First-principles data

Calculations on SbTe2 (P-3m1, trigonal) with r2SCAN+rVV10 yield an atomic volume of 31.8 Å^3/atom. With r2SCAN+U, we obtain for NiPbNa2O4 (C2/c, monoclinic) an atomic volume of 11.8 Å^3/atom. With r2SCAN+rVV10, we obtain for Na4CdP2 (I212121) an atomic volume of 21.2 Å^3/atom. With DFT-r2SCAN, we obtain for Ga3InMg4Sr2N8 (P2/m, monoclinic) an atomic volume of 13.3 Å^3/atom. With r2SCAN+rVV10, we obtain for CuLi2P (F-43m, cubic) an atomic volume of 11.7 Å^3/atom. Experimentally, CuLi2P (P-3m1) has a volume of 13.68 Å³/atom (diffraction). With DFT-r2SCAN, we obtain for TiMgCs2Si2 (P-4m2, tetragonal) an atomic volume of 31.5 Å^3/atom. With r2SCANh, we obtain for MgBiO3 (R3, rhombohedral) an atomic volume of 12.5 Å^3/atom. Calculations on Ge3O3N2 (Cmc2_1, orthorhombic) with DFT-r2SCAN yield an atomic volume of 10.5 Å^3/atom. Calculations on Ti3V2O6 (C2/m) with DFT-r2SCAN yield an atomic volume of 10.2 Å^3/atom. Calculations on Sc4O5F2 (I4cm, tetragonal) with DFT-r2SCAN yield an atomic volume of 11.6 Å^3/atom. Calculations on Ag2CuAsS4 (I-4) with DFT-HSE06 yield an atomic volume of 21.3 Å^3/atom. Calculations on BiMg4SrBaAs3 (C2/m, monoclinic) with DFT-r2SCAN yield an atomic volume of 27.8 Å^3/atom. With DFT-r2SCAN, we obtain for Be4Co3B2 (P-62m, hexagonal) an atomic volume of 8.0 Å^3/atom. With r2SCAN+rVV10, we obtain for Te5S (C2, monoclinic) an atomic volume of 32.3 Å^3/atom. Calculations on CsRbHfWO9B2 (Pna2_1, orthorhombic) with DFT-r2SCAN yield an atomic volume of 13.8 Å^3/atom. With DFT-r2SCAN, we obtain for CuCoTiHf (F-43m, cubic) an atomic volume of 15.2 Å^3/atom.